DFT results

Formula  Symmetry  Case  Method  Theoretical Eg [eV]  measured
Mg4PI5  #189  -  PBE0@PBE  2.68  -
ZnCdIn4O8  #216  -  LDA  1.03  -
alpha-tungsten diphosphide  -  +1% biaxial strain in the (100) plane  GGA-PBEsol  0.00  unstrained WP2 (Cmc21): band gap 0 eV (a metal, no gap)
ScMn2Sb2  #164  -  AM05  0.00  -
Na2LiTlF6  #225  -  HSE06@PBE  5.30  -
SrPdGa3  Cmcm  +2% uniaxial strain along [100]  WC  0.00  -
PdAsSe  Immm  at 5 GPa  rev-vdW-DF2  0.00  -
CaZn2P2  #164  +2% biaxial strain in the (0001) plane  PBEsol0  1.93  -
Ga2AlN3  P3m1  -  LDA  2.52  Ga2AlN3 (alloy, P63mc): band gap 4.09 eV (film, photoluminescence peak)
LiScF4  R-3m  +4.5% shear strain between [0001] and [1-100]  GW (G0W0 from PBE)  10.24  -
ZrSiC2  #186  +1% biaxial strain in the (0001) plane  HSE  1.56  -
Si (silicon)  #221  at 10 GPa  GFN1-xTB (tight binding)  0.00  Si (phase not stated) at ambient pressure: band gap 1.12 eV (near room temperature)